Calculated properties

In the lab, PuOs2 (Fd-3m) shows a volume of 17.79 Å³/atom (diffraction). Calculations on PuOs₂ in Fd3̄m with r2SCAN (remark: doubtful) yield a volume per atom of 18.0 Å3/atom.
Measurements on TaNi3 (Pmmn) find a volume of 12.34 Å³/atom (diffraction). With HSE06, we obtain for D0a TaNi₃ a volume per atom of 11.9 Å3/atom.
Calculations on Mg₃In₂Sn₃ in Immm with PBEsol yield a volume per atom of 23.7 Å3/atom.
With MACE-MPA-0 (machine-learned potential), we obtain for MgVCo₄Ga₂ in P4/mmm a volume per atom of 12.2 Å3/atom.
As measured, CaTa2O6 (Pnma) has a volume of 12.41 Å³/atom (diffraction). With HSE06, we obtain for CaTa2O6 in P4/mmm a volume per atom of 13.4 Å3/atom.
With PET-OMAD-S+D3(BJ) (machine-learned potential), we obtain for HfGeSeTe₃ in Cmc2₁ (under 2 GPa) a volume per atom of 24.3 Å3/atom.
With r2SCAN, we obtain for Pb₅MgSeTe₅ in P3m1 a volume per atom of 32.5 Å3/atom.
Calculations on Sc6PtTe2 in P-62m with r2SCAN yield a volume per atom of 22.2 Å3/atom.